Computed values

According to r2SCAN meta-GGA, TaNb₂Ni₂Al₇ (Cm) (+1.5% uniaxial deformation along [010]) has a volume of 15.1 Å³/atom.
At the DFT (PBEsol) level, WNb (R3̄m) shows a volume of 16.9 Å³/atom.
According to CHGNet 0.3.0+D3(BJ) (machine-learned potential), face-centered cubic argon has a volume of 40.5 Å³/atom.
At the r2SCAN meta-GGA level, ordered IrAl₀.₅In₀.₅ (P3̄m1) shows a volume of 15.3 Å³/atom.
According to WC, PbHgSeTe (Pmm2) has a volume of 37.2 Å³/atom.
According to r²SCAN+D3(BJ), Ta₂WTiSe₈ (P6̄m2) has a volume of 21.8 Å³/atom.
According to HSE06+D3, H₈TiAs₂F₆ (P3̄m1) has a volume of 11.6 Å³/atom.
At the rMS-RPBEl level, KCu₂AsO₄ (I222) (remark: doubtful: it relaxed to a cell whose proportions differ from the given one's by over 8%) shows a volume of 16.7 Å³/atom.
At the DFT (PBEsol) level, CrIr₄ (I4/m) shows a volume of 13.5 Å³/atom.
According to r²SCAN+rVV10, potassium manganese trichloride (Pm3̄m) (biaxially strained by -2% in the (111) plane) has a volume of 23.9 Å³/atom.
At the OFR2 level, Ti₂NbVSi₄ (Pmmm) shows a volume of 14.2 Å³/atom.
At the SCAN+rVV10 level, cubic calcium difluoride (biaxially strained by -1.5% in the (110) plane) shows a volume of 13.1 Å³/atom. Experiment gives unstrained CaF2 (Fm-3m) a volume of 13.58 Å³/atom (diffraction).
At the DFT (PBEsol) level, In2Ag2Sn3 (I4/mmm) shows a volume of 22.9 Å³/atom.
According to MACE-MPA-0 (machine-learned potential), Cd₂La₃YO₈ (Amm2) has a volume of 15.8 Å³/atom.
According to PET-OMat-S (machine-learned potential), HgCdSTe (R3m) (biaxially strained by +2% in the (0001) plane) has a volume of 32.4 Å³/atom.
At the TM level, Mg₅RhAg (P4/mmm) shows a volume of 19.3 Å³/atom.
At the SevenNet-l3i5 (machine-learned potential) level, Sc6AsP2Sb3 (C2/m) (-1.5% biaxial strain in the (010) plane) shows a volume of 22.0 Å³/atom.
According to r2SCAN meta-GGA, MgHfZn (P4/nmm) has a volume of 19.2 Å³/atom.
At the r²SCAN+D3(BJ)-ATM level, Al3Mo2Cu (P4/mmm) (+2% biaxial strain in the (001) plane) shows a volume of 15.0 Å³/atom.
According to r²SCAN+rVV10, HfPtS₃Te (P3m1) has a volume of 22.9 Å³/atom.
According to vdW-DF3-opt1, C4Cl6 (C2/m) (at 6 GPa) has a volume of 16.6 Å³/atom.
According to r2SCAN meta-GGA, V₂AlO₆ (C2/m) has a volume of 12.0 Å³/atom.
According to rVV10, Fe₂Sb₃ (R3̄c) (biaxially strained by +1.5% in the (0001) plane) (remark: doubtful) has a volume of 20.5 Å³/atom.
According to r2SCAN meta-GGA, Nb₇Ir (R3̄m) has a volume of 17.4 Å³/atom.
According to r²SCAN-L, C15 NbCo2 (Fd-3m) has a volume of 12.5 Å³/atom. Experiment gives it a volume of 12.95 Å³/atom (diffraction).
At the rVV10 level, CdTeMoO6 (P21212) shows a volume of 14.4 Å³/atom. As measured, CdTeMoO6 (P-421m) has a volume of 14.05 Å³/atom (diffraction).
At the r²SCAN+D3(BJ) level, C₆H₁₀S₆ (C2) (under 6 GPa) shows a volume of 10.2 Å³/atom.
At the HSE12 level, AuNi₂InSn₄ (P3̄m1) (biaxially strained by +1% in the (112̄0) plane) shows a volume of 20.7 Å³/atom.
At the r2SCAN meta-GGA level, KZnCl₃ (Pm3̄m) shows a volume of 23.6 Å³/atom.
According to r2SCAN meta-GGA, LiCaBN₂ (I4̄m2) has a volume of 16.1 Å³/atom.
At the DFT (PBEsol) level, iron monosulfide (P6̄m2) (under 6 GPa) (remark: not the ground state) shows a volume of 12.1 Å³/atom. When FeS (P-62c) at ambient pressure is measured, the volume is 15.10 Å³/atom (diffraction).
According to rev-vdW-DF2, TlGaSTe (P3m1) (+1% biaxial strain in the (0001) plane) has a volume of 29.6 Å³/atom.